Volume, by material and method

RbEr2Cu3Se5 (Cmcm): lab: 22.87 Å³/atom (diffraction) | calculated: r²SCAN+rVV10 22.24 Å³/atom; r2SCAN 22.71 Å³/atom
K3Sn(HF2)F6 (C2/c): lab: 16.17 Å³/atom (diffraction) | calculated: r2SCAN 16.09 Å³/atom
RbSmP4O12 (C2/c): lab: 13.73 Å³/atom (diffraction) | calculated: r2SCAN 13.76 Å³/atom
C4H9N (P21/c): lab: 8.26 Å³/atom (205 K, diffraction); 8.05 Å³/atom (135 K, diffraction); 8.10 Å³/atom (170 K, diffraction) | calculated: rVV10 7.479 Å³/atom; r²SCAN+rVV10 7.42 Å³/atom; HSE06+D3 7.672 Å³/atom; PET-OMat-S+D3(BJ) (machine-learned potential) 7.597 Å³/atom; r²SCAN+D3(BJ) 7.483 Å³/atom
Ho2O2Se (P-3m1): lab: 16.98 Å³/atom (diffraction) | calculated: r2SCAN 16.89 Å³/atom; PBEsol 16.76 Å³/atom; PBE 17.22 Å³/atom; HSE06 16.89 Å³/atom; PET-OMat-S (machine-learned potential) 17.24 Å³/atom
SrI2 (Pnma): lab: 42.38 Å³/atom (diffraction) | calculated: PET-MAD-S 1.6+D3(BJ) (machine-learned potential) 42.06 Å³/atom; PBE 44.91 Å³/atom; vdW-DF3-opt2 41.6 Å³/atom; r2SCAN 43.9 Å³/atom; r²SCAN+rVV10 42.31 Å³/atom
α-NaNH2 (Fddd): lab: 11.79 Å³/atom (diffraction) | calculated: PBEsol 11.12 Å³/atom; r2SCAN 11.25 Å³/atom; PET-OMAD-S (machine-learned potential) 11.38 Å³/atom; PBEsol+D3(BJ) 10.01 Å³/atom
brownmillerite Sr2MnGaO5: lab: 13.32 Å³/atom (diffraction); 13.39 Å³/atom (diffraction); 13.46 Å³/atom (diffraction) | calculated: PBE+U 13.94 Å³/atom; r2SCAN 13.29 Å³/atom; r²SCAN+rVV10 13.15 Å³/atom; r²SCAN+U+rVV10 13.21 Å³/atom; PBE 13.63 Å³/atom
Cs4SrSn3Se9 (R3): lab: 34.71 Å³/atom (293 K, diffraction) | calculated: r2SCAN 36.32 Å³/atom; PBE 37.62 Å³/atom; r²SCAN+rVV10 34.91 Å³/atom
HfTe3O8 (Ia-3): lab: 14.99 Å³/atom (diffraction) | calculated: r2SCAN 15.25 Å³/atom; PBE0 15.59 Å³/atom; HSE06 15.62 Å³/atom
C10H12N2O8S2 (P-1): lab: 10.53 Å³/atom (diffraction) | calculated: r²SCAN+rVV10 10.02 Å³/atom; rVV10 10.28 Å³/atom; PET-OMAD-S+D3(BJ) (machine-learned potential) 10.12 Å³/atom; HSE06+D3 10.32 Å³/atom; PET-OMat-S+D3(BJ) (machine-learned potential) 10.33 Å³/atom
K2C3O3N3H (Cmcm): lab: 12.28 Å³/atom (150 K, diffraction); 12.45 Å³/atom (293 K, diffraction) | calculated: r2SCAN 12.37 Å³/atom